PET-OMat-S (machine-learned potential) run on ThCr2Si2-type BaPd2As2 [I4/mmm] finished: average volume per atom = 22 Å3/atom
PBE+D3(BJ) run on MgS [P63mc], (0001) plane strained biaxially by +1% finished: average volume per atom = 22 Å3/atom; vs lab value: unstrained MgS (Fm-3m): volume 17.61 Å³/atom (diffraction)